At the GGA-PBEsol level, AlGaNSb (Pmm2, orthorhombic) shows a volume of 18.2 Å^3/atom.
At the rev-vdW-DF2 level, Cl3Sb (R-3, rhombohedral) (at 1 GPa) shows a volume of 29.0 Å^3/atom.
According to r²SCAN, Ge2NbSi2Ti3 (Pmmm, orthorhombic) (at 16 GPa) has a volume of 14.1 Å^3/atom.
According to r²SCAN, ordered Sn0.5Si0.5O2 (P21/c, monoclinic) (-2.4% biaxial strain in the (001) plane) has a volume of 9.5 Å^3/atom.
According to WC, LiInSe2 (Pna21) (-2% biaxial strain in the (010) plane) has a volume of 25.9 Å^3/atom.
According to r²SCAN, cubic CTa has a volume of 11.1 Å^3/atom. Measurements on it find a volume of 11.04 Å³/atom (diffraction).
At the PET-OMat-S (machine-learned potential) level, As2TiW (Imm2, orthorhombic) (+1% biaxial strain in the (010) plane) shows a volume of 16.8 Å^3/atom.
According to PBE+U, O2Ti (P6222, hexagonal) has a volume of 21.0 Å^3/atom. In the lab, O2Ti (P42/mnm) shows a volume of 10.41 Å³/atom (diffraction).
According to GFN1-xTB (tight binding), CSi (P3m1, trigonal) has a volume of 11.8 Å^3/atom. Measurements on CSi (R3m) find a volume of 10.33 Å³/atom (diffraction).
At the MACE-MPA-0 (machine-learned potential) level, K4ZnP2 (R-3m) shows a volume of 34.2 Å^3/atom. When it is measured, the volume is 34.53 Å³/atom (diffraction).
According to MACE-MPA-0+D3(BJ) (machine-learned potential), MgCd2ZnTe4 (Cm) (+1% uniaxial strain along [001]) has a volume of 33.0 Å^3/atom.
At the GGA-PBEsol level, AlLa2O6Y (R-3, rhombohedral) shows a volume of 12.9 Å^3/atom.
At the DFT-LDA level, C3GeSi3Sn (Pm, monoclinic) (-0.8% biaxial strain in the (010) plane) shows a volume of 13.5 Å^3/atom.
According to r2SCAN+rVV10, BaO6SrTi2 (Fm-3m, cubic) has a volume of 12.3 Å^3/atom.
According to GGA-PBE, AlMoNbTi (F-43m, cubic) has a volume of 16.5 Å^3/atom.
According to GGA-PBE, AuGe2Zn2 (Ccc2, orthorhombic) has a volume of 18.6 Å^3/atom.